| formula | space group | theory | volume [Å³/atom] | measured |
|---|---|---|---|---|
| Cu1 Hf1 Te3 Tl1 | Cmmm, #65 | r2SCAN+rVV10 | 29 | - |
| CrBrCl | Pmn21 | r2SCAN+rVV10 | 24 | - |
| Li1 Sn1 Y1 | P6_3mc, #186 | DFT (r2SCAN) | 23 | - |
| Na3 Ta1 Te4 | P-42_1c, #114 | DFT-PBE | 33 | - |
| S3 Sn1 Sr1 | Pnma, #62 | DFT (r2SCAN) | 23 | - |
| Br2 C1 Gd3 Te1 | I4_122, #98 | r2SCAN+rVV10 | 26 | - |
| MgIrGe | Pnma | DFT (r2SCAN) | 16 | - |
| Ge1 Nb1 Sb1 | P4/nmm, #129 | r2SCAN+rVV10 | 19 | - |
| LaInTe2 | R-3m | r2SCAN+rVV10 | 36 | - |
| Be1 P2 Rb2 | Cmc2_1, #36 | DFT (r2SCAN) | 25 | - |
| bct5 silicon | - | DFT-PBE | 18 | Si (Fd-3m): volume 20.02 Å³/atom (298 K, diffraction) |
| Ce2 Ir7 | R-3m, #166 | DFT-PBE | 18 | - |